DFT results

formula & space group & system & functional & remark & result & expt. \\
\hline
C12H12O4 & C2/m & at 3 GPa & DFT (LDA) & - & volume 7.1 Å³ per atom & C12H12O4 (C2/m) at ambient pressure: volume 9.20 Å³/atom (293 K, diffraction) \\
Ni3GaC & Pm-3m & - & BLYP & - & volume 11.5 Å³ per atom & - \\
beta-sodium azide & - & - & MACE-MPA-0 (machine-learned potential) & - & volume 16.0 Å³ per atom & - \\
C20H20S2 & P-1 & - & G0W0+BSE & - & binding energy of the lowest direct exciton 0.929 eV; energy of the lowest bright exciton 3.916 eV; refractive index at 589 nm with excitons 1.827 & - \\
A-type Y2O3 & P-3m1 & -3.6% uniaxial strain along [1-100] & PBEsol0 & - & calculated band gap 6.45 eV & unstrained Y2O3 (cubic, Ia-3): band gap 5.6 eV \\
Mn (manganese metal) & P6$_{3}$/mmc & at 10 GPa, starting from the P63/mmc structure & DFT-PBEsol & - & density of states within about 0.2 eV of the Fermi level 1.293 states/eV per atom & - \\
HfSn$_{2}$Te$_{6}$ & C2/m & under uniaxial strain of -1.5% in the [001] direction, other dimensions fixed & MS-B86bl & - & calculated band gap 0.00 eV & - \\
BaAu$_{2}$Bi$_{2}$ & P2$_{1}$/m & - & DFT-PBEsol & - & density of states within about 0.2 eV of the Fermi level 0.315 states/eV per atom & - \\
ordered Mg$_{0.25}$Cd$_{0.25}$Hg$_{0.5}$Se & P3m1 & ordered P3m1 structure with 30% unlike-atom pairs & DFT (r2SCAN) & - & energy relative to the P3m1 order with 20% unlike pairs 1.809 meV/atom & - \\
Ti$_{6}$C & P$\bar{3}$1m & - & DFT (r2SCAN) & - & volume 15.8 Å³ per atom & - \\
Nb$_{11}$W & Immm & under uniaxial strain of +1.5% in the [010] direction, other dimensions fixed & hybrid DFT (HSE06) & - & density of states within about 0.4 eV of the Fermi level 1.119 states/eV per atom & - \\
Hf$_{3}$Si & Pmmn & - & DFT (r2SCAN) & - & density 12.20 g/cm³; mean distance to the nearest neighbour 2.896 Å; lattice constant a 4.826 Å; lattice constant b 5.800 Å; lattice constant c 5.479 Å; mean distance from the Hf site to its 12 nearest neighbours 3.018 Å & - \\
YAu$_{4}$Ag$_{2}$ & I4/mmm & -1% (001) biaxial strain & DFT (r2SCAN) & - & density of states within about 0.2 eV of the Fermi level 0.461 states/eV per atom; energy relative to the unstrained cell 1.906 meV/atom; mean in-plane stress, positive in tension -1.740 GPa & - \\
fluorite-type AuIn$_{2}$ & - & +1.5% axial strain in the [111] direction & PET-MAD-S 1.6 (machine-learned potential) & - & energy relative to the unstrained cell 0.657 meV/atom; uniaxial stress, positive in tension 0.622 GPa & - \\
Na$_{2}$InBS$_{4}$ & I$\bar{4}$ & - & optPBE-vdW & - & calculated smallest direct gap 2.446 eV & - \\
rhombohedral LaNiO$_{3}$ & - & -1.5% (0001) biaxial strain & r2SCAN+SOC & - & volume 10.9 Å³ per atom & unstrained LaNiO3 (R-3c): volume 11.25 Å³/atom (diffraction) \\
Rh2NiCuAl4 & Amm2 & on the lattice of Co2NiCuAl4 & vdW-DF3-opt1 & - & density of states within about 0.2 eV of the Fermi level 0.358 states/eV per atom & - \\
FeSnPb & Ima2 & spins alternating (110) planes & hybrid DFT (HSE06) & doubtful: the cell isn't fully relaxed & volume 22.7 Å³ per atom & - \\
Bi$_{2}$SbAsS$_{6}$Se$_{2}$ & P1 & in the unit cell of In$_{2}$SbAsS$_{6}$Se$_{2}$ & hybrid DFT (HSE06) & - & calculated smallest direct gap 2.542 eV & - \\
ordered Mg$_{0.5}$Cd$_{0.25}$Zn$_{0.25}$S & Cm & - & ωB97X & - & calculated band gap 7.88 eV & - \\
NbV4Pd5 & P4/mmm & - & BEEF-vdW & - & volume 14.8 Å³ per atom & - \\
PbSnSeTe & P2/m & - & DFT-PBEsol & - & volume 30.0 Å³ per atom & - \\
CaCoAuSi$_{2}$ & I$\bar{4}$m2 & - & DFT (LDA) & - & density of states within about 0.2 eV of the Fermi level 0.713 states/eV per atom; spin polarisation near the Fermi level -15.68 %; largest spin moment on one atom 0.629 μB & - \\
Si5P & - & sheet & DFT-PBEsol & - & formation energy 0.43 eV per atom & - \\
CClN & I4mm & at 3 GPa & r2SCAN+D3(BJ) & - & calculated band gap 5.00 eV & - \\
Pb$_{5}$CdS$_{3}$Te$_{3}$ & P3m1 & - & r2SCAN+rVV10 & - & hole mass (harmonic mean over directions) 0.321 m_e; median energy of the optical transitions 2.656 eV & - \\
Fe2Sn & P-3m1 & no spin & hybrid DFT (HSE06) & doubtful: it includes the strain energy of another functional's geometry & energy relative to the ferromagnetic start 1398 meV per Fe atom & - \\
Sc$_{4}$C$_{2}$SbAs & P$\bar{6}$m2 & - & TPSS & - & calculated band gap 0.00 eV & - \\
La2NiSb & Pnma & -1% uniaxial strain along [001] & DFT-PBEsol & - & density of states within about 0.4 eV of the Fermi level 0.823 states/eV per atom; energy relative to the unstrained cell 0.415 meV/atom; uniaxial stress, positive in tension -0.487 GPa & - \\
PbCd$_{4}$S$_{5}$ & I4/mmm & - & N12 & - & formation energy -0.38 eV per atom & - \\
Ca$_{2}$Pb$_{3}$O$_{8}$ & C2/m & - & DFT (r2SCAN) & doubtful & hole mass (harmonic mean over directions) 3.813 m_e & - \\
MnZn2WO6 & P1 & spins up-up-down & PBEsol+U & - & largest spin moment on one atom 4.047 μB; energy relative to the parallel start -8.755 meV per Mn atom & - \\